Simulation summary

formula & space group & system & method & remark & result & measured \\
\hline
TiVO4 & Pmn21 & - & HSE03 & - & calculated E_g 2.1 eV & - \\
Ga6AlP2As5 & Cm & under uniaxial strain of +1% in the [100] direction & GGA-PBE & - & average volume per atom 23 Å^3/atom & - \\
FeNiB2 & I-4m2 & under biaxial strain of +3.6% in the (100) plane & GGA-PBE & - & length of lattice vector c 15.26 Å; ρ 6.793 g/cc; mean nearest-neighbour (NN) spacing 1.988 Å; minimum distance from B to its nearest neighbors 1.787 Å; longest B bond length in the first coordination shell 1.855 Å; strain along the (100) plane normal -3.476 % & - \\
MgGeTi2O6 & R3 & -1.5% biaxial strain in the (11-20) plane & GGA-PBEsol & - & length of lattice vector c 14.01 Å; ρ 4.478 g/cc; mean nearest-neighbour (NN) spacing 1.917 Å; minimum distance from O to its nearest neighbors 1.849 Å; longest O bond length in the first coordination shell 2.379 Å; strain along the (11-20) plane normal 1.498 % & - \\
Si4GeSn3 & P2 & -2% biaxial strain in the (001) plane & GGA-PBE & - & electronic DOS in a window of about ±0.2 eV centered on the Fermi energy 0.041 states/eV per atom; E(ε) − E(0) 7.094 meV/atom; mean in-plane stress (negative in compression) -2.218 GPa & - \\
WHfS3Te & P3m1 & 0.5 GPa & r2SCAN+D3(BJ) & - & lattice parameter along the a axis 3.478 Å; length of lattice vector c 12.31 Å; ρ 7.543 g/cc; mean nearest-neighbour (NN) spacing 2.525 Å & - \\
TiWO5 & Pmn21 & +1% biaxial strain in the (001) plane & r²SCAN & - & calculated E_g 1.7 eV & - \\
CoFe & Fd-3m & - & GGA-PBEsol & doubtful & electronic DOS in a window of about ±0.4 eV centered on the Fermi energy 1.435 states/eV per atom & - \\
GeSi2N4 & Pm & -2.25% biaxial strain in the (010) plane & GGA-PBE & - & average volume per atom 11 Å^3/atom & - \\
YGaO3 & C2/m & - & mBJ & - & orientationally averaged effective hole mass (harmonic average) 2.977 m_0 & - \\
LiInO2 & P4/nmm & +1.5% biaxial (001) strain at constant perpendicular cell length & PBE+D3(BJ) & without LO-TO splitting & top zone-centre optical mode 684 cm-1 & - \\
Re2S3Te & P3m1 & - & revPBE & - & calculated E_g 0.0 eV & - \\
Sr2Mn2O5 & P4/mmm & in the ferromagnetic phase & GGA-PBEsol & - & magnetization M 0.8 Bohr magnetons per atom & - \\
Sc2Hf2Al3 & P6/mmm & - & PET-MAD-S 1.6 (machine-learned potential) & - & c44 59.10 GPa & - \\
HfSiTe & P4/nmm & under uniaxial strain of +3% in the [110] direction & PBE+D3(BJ) & - & average volume per atom 21 Å^3/atom & unstrained HfSiTe (P4/nmm): volume = 21.84 Å³/atom (diffraction) \\
LuVGe4 & F222 & - & SevenNet-0 (machine-learned potential) & - & Voigt–Reuss–Hill shear modulus 25.43 GPa; Hill Young's modulus E_H 69.63 GPa & - \\
PbAl2ZrO6 & P4/mmm & - & MACE-MPA-0+D3(BJ) (machine-learned potential) & - & c44 132.4 GPa & - \\
MnCoF2Cl2 & Cmmm & - & GGA-PBEsol & without LO-TO splitting & top zone-centre optical mode 392 cm-1 & - \\
InBSb2 & P3m1 & - & PET-OMat-S (machine-learned potential) & - & average volume per atom 26 Å^3/atom & - \\
W2Mn3Si & P63/mmc & -3.6% strain along [0001], no Poisson relaxation & GGA-PBEsol & - & electronic DOS in a window of about ±0.4 eV centered on the Fermi energy 1.082 states/eV per atom; DOS spin polarization near E_F 23.19 %; largest local magnetic moment (spin contribution) 1.128 Bohr magnetons; E(ε) − E(0) 28.21 meV/atom; uniaxial tensile stress (negative in compression) -20.95 GPa & - \\
MoPtS4 & - & sheet & LDA & - & work function 5.5 eV & - \\
MoZrS4 & - & sheet & GGA-PBEsol & - & mean nearest-neighbour (NN) spacing 2.454 Å; thickness between the outermost atoms 3.303 Å; lattice parameter along the a axis 3.357 Å; cell parameter along the b axis 11.68 Å; average nearest-neighbor distance at the 6-coordinate Mo site 2.453 Å & - \\
Sr2Hg2CTe & P-6 & 1 GPa & PBE+D4 & - & electronic DOS in a window of about ±0.4 eV centered on the Fermi energy 0.291 states/eV per atom & - \\
1T-HfSe2 & P-3m1 & -3% biaxial strain in the (0001) plane, other dimensions held & LDA & - & E(ε) − E(0) 20.32 meV/atom; mean in-plane stress (negative in compression) -4.593 GPa & - \\
ScAlO3 & Cm & - & GGA-PBEsol & doubtful: it includes the strain energy of another functional's geometry & formation energy per atom -3.2 eV/atom & - \\
AgInOS & P3m1 & 2 GPa & GGA-PBE & - & average volume per atom 20 Å^3/atom & - \\
HfSSe & C2/m & 1.5 GPa & r2SCAN+rVV10 & - & average volume per atom 23 Å^3/atom & - \\
CdZnSe2 & R3m & - & LDA & without LO-TO splitting & top zone-centre optical mode 231 cm-1 & - \\
TiReS2Se2 & P3m1 & - & rVV10 & doubtful & electronic DOS in a window of about ±0.4 eV centered on the Fermi energy 0.579 states/eV per atom; DOS spin polarization near E_F 8.76 % & - \\
In3P2As & Imm2 & - & GFN1-xTB (tight binding) & without LO-TO splitting & top zone-centre optical mode 340 cm-1 & - \\
Ti4InAlC2 & P-6m2 & under biaxial strain of -1.5% in the (0001) plane & GGA-PBEsol & - & electronic DOS in a window of about ±0.2 eV centered on the Fermi energy 0.327 states/eV per atom; E(ε) − E(0) 7.335 meV/atom; mean in-plane stress (negative in compression) -5.577 GPa & - \\
BiSbAs2O10 & P-1 & under biaxial strain of +2% in the (100) plane & WC & - & effective mass of electrons 0.78 m_0 & - \\